First-principles data

1. indium barium niobium oxide (InBa2NbO6) (#123), P = 3 GPa: PBE0 calculated band gap 2.0 eV
2. GaAlO3 (Cm): RPBE calculated band gap 3.3 eV [experiment: GaAlO3 (alloy, R-3c): band gap = 6.45 eV (film, XPS energy-loss onset)]